According to DFT (r2SCAN), orthorhombic InScY₂N₄ (No. 65) (+2.4% biaxial strain in the (001) plane) (remark: without LO-TO splitting) has a top zone-centre optical mode of 605 1/cm.
According to MACE-MPA-0 (machine-learned potential), cubic Mg₄SrLa (No. 216) (remark: without LO-TO splitting) has a top zone-centre optical mode of 249 1/cm.
At the hybrid DFT (HSE06) level, trigonal Cd₄Zn₂SeTe₅ (No. 156) (+3% biaxial strain in the (0001) plane) (remark: without LO-TO splitting) shows a top zone-centre optical mode of 214 1/cm.
At the DFT-PBEsol level, tetragonal In₂CoSc₃ (No. 123) (+2.4% biaxial strain in the (110) plane, other dimensions held) (remark: without LO-TO splitting) shows a top zone-centre optical mode of 252 1/cm.
According to PET-MAD-S 1.6+D3(BJ) (machine-learned potential), orthorhombic HfS₂ (No. 62) (remark: without LO-TO splitting) has a top zone-centre optical mode of 388 1/cm. Measurements on HfS2 (P-3m1) find a highest zone-centre phonon of 338 cm⁻¹ (Raman at room temperature).
At the DFT-PBEsol level, tetragonal Ti₂LaBaO₆ (No. 123) (remark: without LO-TO splitting) shows a top zone-centre optical mode of 664 1/cm.
According to SevenNet-0+D3(BJ) (machine-learned potential), tetragonal Bi₄Sr₄Rb₃K (No. 107) (remark: doubtful: it relaxed to a cell whose proportions differ from the given one's by over 8%; without LO-TO splitting) has a top zone-centre optical mode of 113 1/cm.
According to optB88-vdW, rock salt InSe (+0.75% biaxial strain in the (001) plane) (remark: doubtful: the k-mesh, or the interpolation on it, may be too coarse; without LO-TO splitting) has a top zone-centre optical mode of 102 1/cm. Measurements on unstrained InSe (gamma (layered), R3m) find a highest zone-centre phonon of 227 cm⁻¹ (Raman).
According to hybrid DFT (HSE06), half-Heusler IrTiAs (remark: without LO-TO splitting) has a top zone-centre optical mode of 263 1/cm.
At the DFT-PBEsol level, cubic IrW₃ (No. 223) (remark: without LO-TO splitting) shows a top zone-centre optical mode of 261 1/cm.
According to MACE-MPA-0 (machine-learned potential), cubic CuIrSc₂ (No. 225) (+2.4% biaxial strain in the (110) plane) (remark: without LO-TO splitting) has a top zone-centre optical mode of 209 1/cm.
At the DFT-PBEsol level, orthorhombic CdZr₄Sc (No. 65) (on the lattice of ScZr4In) (remark: without LO-TO splitting) shows a top zone-centre optical mode of 194 1/cm.
According to r²SCAN+D4, tetragonal Cu₂BeSiS₄ (No. 121) (remark: without LO-TO splitting) has a top zone-centre optical mode of 577 1/cm.
According to DFT-PBEsol, orthorhombic TiZr₂SiO₈ (No. 21) (remark: without LO-TO splitting) has a top zone-centre optical mode of 855 1/cm.
According to hybrid DFT (HSE06), hexagonal MnB₂ (No. 194) (on the lattice of WB2) (remark: without LO-TO splitting) has a top zone-centre optical mode of 650 1/cm.
At the hybrid DFT (HSE06) level, tetragonal AgPt₅ (No. 123) (remark: without LO-TO splitting) shows a top zone-centre optical mode of 191 1/cm.
At the PET-OMat-S (machine-learned potential) level, orthorhombic Pd₄Eu₂AsP₃ (No. 38) (remark: without LO-TO splitting) shows a top zone-centre optical mode of 377 1/cm.
At the PET-OMAD-S (machine-learned potential) level, tetragonal MgBeSi₂As₄ (No. 121) (remark: without LO-TO splitting) shows a top zone-centre optical mode of 514 1/cm.
According to DFT-PBEsol, rhombohedral ZnCdMgTe₃ (No. 160) (remark: without LO-TO splitting) has a top zone-centre optical mode of 264 1/cm.
At the r²SCAN+rVV10 level, rhombohedral Zn₂Pb₃Se₅ (No. 160) (+1% biaxial strain in the (0001) plane) (remark: without LO-TO splitting) shows a top zone-centre optical mode of 241 1/cm.
At the hybrid DFT (HSE06) level, trigonal Sc₃As₂S (No. 164) (+3.6% biaxial strain in the (0001) plane, other dimensions held) (remark: without LO-TO splitting) shows a top zone-centre optical mode of 256 1/cm.
According to DFT-PBEsol, orthorhombic Rh₄Ti₂SiGe (No. 65) (-0.75% biaxial strain in the (001) plane) (remark: without LO-TO splitting) has a top zone-centre optical mode of 358 1/cm.
At the hybrid DFT (HSE06) level, tetragonal CoAgCuBr₄ (No. 82) (+1.5% uniaxial strain along [110]) (remark: without LO-TO splitting) shows a top zone-centre optical mode of 232 1/cm.
According to Stillinger-Weber (force field), trigonal Zn₄HgCdSe₆ (No. 156) (remark: without LO-TO splitting) has a top zone-centre optical mode of 328 1/cm.
At the rVV10 level, trigonal SnTi₂S₃Se₃ (No. 156) (remark: without LO-TO splitting) shows a top zone-centre optical mode of 347 1/cm.
According to DFT (r2SCAN), monoclinic Mg₃BeSeTeS₂ (No. 8) (-0.8% uniaxial strain along [010]) (remark: without LO-TO splitting) has a top zone-centre optical mode of 487 1/cm.
At the DFT-PBEsol level, tetragonal InScOSe₂ (No. 129) (remark: without LO-TO splitting) shows a top zone-centre optical mode of 564 1/cm.
According to SevenNet-0 (machine-learned potential), monoclinic TiPbK₂Te₄ (No. 10) (remark: without LO-TO splitting) has a top zone-centre optical mode of 158 1/cm.
According to DFT-PBEsol, Mg2Pb4S3Se3 (Cm) (remark: without LO-TO splitting) has a top zone-centre optical mode of 256 1/cm.
At the optPBE-vdW level, B2 HfCo (No. 221) (remark: not the ground state; without LO-TO splitting) shows a top zone-centre optical mode of 169 1/cm.
According to MACE-MPA-0 (machine-learned potential), orthorhombic RuB₂ (-0.5% biaxial strain in the (100) plane) (remark: without LO-TO splitting) has a top zone-centre optical mode of 699 1/cm.
According to HSEsol, BaAu2 (P6/mmm) (remark: without LO-TO splitting) has a top zone-centre optical mode of 108 1/cm.